rhombohedral Fe17Y2, (10-11) slab
functional: r2SCAN meta-GGA
remark: on (10−11), with the saddle 0.10 eV below the gas
barrier to splitting gaseous N2 in r2SCAN: 0.00 eV

Ga4HgAs4S [R3m, No. 160]
functional: r2SCAN meta-GGA
electronic permittivity by r2SCAN: 11.24

MgZnSe2 [P-4m2], Li on Mg's site
functional: derived from HSE06, and from the study of a defect (r2SCAN+rVV10, against HSE06's band edges, with one trapped carrier's self-interaction removed)
distance of the dopant's acceptor level from the nearer band edge: 0.61 eV

GaIn3O6 [R-3, No. 148]
functional: HSE06 hybrid DFT
remark: or more
least vertical distance from the electrons' band to the next, near its edge, in HSE06: 3 eV

Mg2HgZn2Se5 [I-4m2]
functional: r2SCAN+rVV10
net magnetic moment: 0.00 μB per atom

ScTe5 [Cmcm, No. 63]
functional: HSE06 hybrid DFT
calculated band gap: 0.00 eV

FeCH3PO3·H2O [P2_1, No. 4]
functional: r2SCAN+rVV10
volume: 9.6 Å³ per atom

BeSnP2 [I-42d], (213) surface
functional: r2SCAN meta-GGA
remark: may be polar
surface energy: 1.09 J/m²

Rh5Ge3 [Pbam]
functional: r2SCAN meta-GGA
density: 10.71 g/cm³
energy above competing phases: 25 meV/atom
cohesive energy: 5.31 eV/atom
states at Fermi level: 0.61 per eV per atom
measured: density = 10.6 g/cm³ (experimental, not X-ray)

Nb4ScC4 [C2/m, No. 12]
functional: r2SCAN meta-GGA
density: 6.84 g/cm³
energy above competing phases: 22 meV/atom
cohesive energy: 7.41 eV/atom
states at Fermi level: 0.29 per eV per atom

Ga4Y2La [Immm, No. 71]
functional: r2SCAN meta-GGA
mean energy of a set of vacancies: 2.13 eV

NbSiSb [P4/nmm, No. 129]
functional: r2SCAN meta-GGA
net magnetic moment: 0.00 μB per atom

La3InO6 [Cmc21]
functional: r2SCAN meta-GGA
static dielectric constant: 17.7

HgIr2Tb2 [C2/c, No. 15]
functional: DFT (PBEsol)
density: 14.37 g/cm³
energy above competing phases: 63 meV/atom
states at Fermi level: 0.33 per eV per atom

CdPd2Sm2 [P4/mbm, No. 127]
functional: r2SCAN+rVV10
density: 9.27 g/cm³
energy above competing phases: -13 meV/atom
states at Fermi level: 0.63 per eV per atom

Ta24Hf24CoN24 [Fmm2, No. 42], no spin
functional: r2SCAN meta-GGA
volume: 14.1 Å³ per atom

tetragonal YC2, (1 1 0) slab
functional: r2SCAN meta-GGA
surface energy: 0.77 J/m²

β-GaS [P63/mmc]
functional: HSE06+D3
volume: 20.9 Å³ per atom
measured: volume = 21.57 Å³/atom (diffraction)

Ir5CoSc2B2 [P4/mbm, No. 127]
functional: r2SCAN meta-GGA
shear modulus: 113 GPa
Young's modulus: 294 GPa

T1-phase NbNaO3 [Cmcm, No. 63]
functional: HSE06 hybrid DFT
calculated band gap: 3.14 eV
measured: NbNaO3 (orthorhombic perovskite, Pbcm): band gap = 3.45 eV

Ga3Ca2 [Fdd2, No. 43], species: P S
functional: r2SCAN meta-GGA
energy given off on taking up solid P: 2.81 eV per P atom
mass that the first step takes up as P: 2.7 %
energy given off on taking up solid S: 4.59 eV per S atom
mass that the first step takes up as S: 2.8 %

GeO [P2_12_12_1, No. 19]
functional: r2SCAN meta-GGA
net magnetic moment: 0.00 μB per atom

AgCa2Si2 [C2/m, No. 12]
functional: r2SCAN meta-GGA
bulk modulus: 59 GPa

La4N3 [C2/m, No. 12]
functional: r2SCAN+rVV10
largest atomic moment: 0.04 μB
magnetisation: 0.06 T
size of the spin polarisation at Fermi level: 4 %

Pt4Si [Cmmm]
functional: r2SCAN meta-GGA
shear modulus: 69 GPa
Young's modulus: 190 GPa

tialite (TiAl2O5), (0 1 1) slab
functional: HSE06, as a correction to r2SCAN+rVV10
ionisation energy by HSE06: 7.81 eV
electron affinity by HSE06 at the most stable face: 3.06 eV

NiSrTeO6 [P312, No. 149], (11-22) slab
functional: r2SCAN+U+rVV10
remark: a learned potential puts a cut that couldn't be used 0.14 J/m² lower
semilocal electron affinity: 5.15 eV
semilocal ionisation energy: 7.10 eV

In3Au4Li2 [C2/m, No. 12]
functional: r2SCAN meta-GGA
formation energy: -0.36 eV per atom

Bi2Ge2Se5 [P-3m1, No. 164]
functional: r2SCAN+rVV10
shear modulus: 26 GPa
Young's modulus: 65 GPa

Zr3Zn3N [Fd-3m], (211) surface
functional: r2SCAN meta-GGA
surface energy: 1.89 J/m²

ScGdO3 [Pnma, No. 62]
functional: HSE06 hybrid DFT
remark: the magnetic order is undecided
largest atomic moment: 6.86 μB
magnetisation: 0.00 T
lead of parallel spins over the best other order: -1 meV per magnetic atom

Zr2Ni12P7 [P-6], (12-31) surface, slab: large
functional: BEEF-vdW, on RPBE's structures
adsorption energy of F by BEEF-vdW: -1.766 eV